Benchmark for Y(CH3ON)2(HCO2)3 (C2)

### Volume
| source | value | notes |
|---|---|---|
| expt. | 9.98 Å³/atom | 293 K, diffraction |
| r2SCAN | 9.87 Å³/atom | calculated |